- AgCuHgGeS4 (I-4): M06-SX theoretical band gap 1.39 eV
- Al6InN8Sc (P3m1): vdW-DF3-opt2 theoretical band gap 1.47 eV
- I3PbTl (R-3): HSE06 hybrid DFT theoretical band gap 3.09 eV; vs observed: I3PbTl (Cmcm): band gap = 2.25 eV (single crystal)
- OsP4Ru (P2/m): evGW@r2SCAN theoretical band gap 1.06 eV
- Ga4GeSb2Se (I-42m): HSE06 hybrid DFT theoretical band gap 0.62 eV
- FeSi (Pm-3m), +2% biaxial strain in the (111) plane: WC theoretical band gap 0.00 eV; vs observed: unstrained FeSi (B20 cubic chiral, P213): band gap = 0.06 eV (single crystal, electrical resistivity)
- Lu2MgO6Ti (R-3): DFT (PBEsol) theoretical band gap 3.34 eV
- NaGaGeSe2S2 (C2): HSE06 hybrid DFT theoretical band gap 3.45 eV
- BHf (Cmcm): HSE03 theoretical band gap 0.00 eV; vs observed: BHf (cubic, Fm-3m): band gap = 0 eV (a metal, no gap)
- La2MnO4 (I4/mmm): EV93 theoretical band gap 0.15 eV
- Cd3Au2Zn (P4/mmm): HSE06 hybrid DFT theoretical band gap 0.00 eV
- Al3IrNiRu (P3m1), at the lattice parameters of RuCoNiAl3: r2SCAN meta-GGA theoretical band gap 0.00 eV
- C2N2NiSSe (Cm): optB88-vdW theoretical band gap 0.32 eV
- AgIn2LiSe3Te (P1): r2SCAN+SOC theoretical band gap 1.12 eV
- AsCoS (Pmn21): HSE06 hybrid DFT theoretical band gap 0.80 eV; vs observed: AsCoS (cobaltite, Pca21): band gap = 0.5 eV
- C5H3ClN2O2 (P1): r2SCAN+D3(BJ) theoretical band gap 2.81 eV
- AuLaO2 (R-3m), under 4 GPa: vdW-DF-C09 theoretical band gap 2.61 eV
- BaSr2Cd2O5 (C2/m): DFT (PBEsol) theoretical band gap 1.79 eV
- SiGe (P4322), +1.2% uniaxial strain along [001]: HSEsol theoretical band gap 0.93 eV; vs observed: Si0.5Ge0.5 (alloy, amorphous): optical gap = 1.45 eV (film, hydrogenated a-Si,Ge:H, about 50 at.% Ge, glow discharge, Tauc plot)
- AgCuLa2Si2 (P-6m2): r2SCAN+D4 theoretical band gap 0.00 eV
- AuLa2Rh2 (P2/m): HSE06 hybrid DFT theoretical band gap 0.00 eV
- MgCd2Zn2Te5 (I-4m2): r2SCAN+SOC theoretical band gap 1.41 eV
- Cd5Hg2S6Se (Imm2): HSE06 hybrid DFT theoretical band gap 1.19 eV
- Ba2O6PbZr (Fm-3m), +1% uniaxial deformation along [111], cell otherwise fixed: HSE06 hybrid DFT theoretical band gap 3.73 eV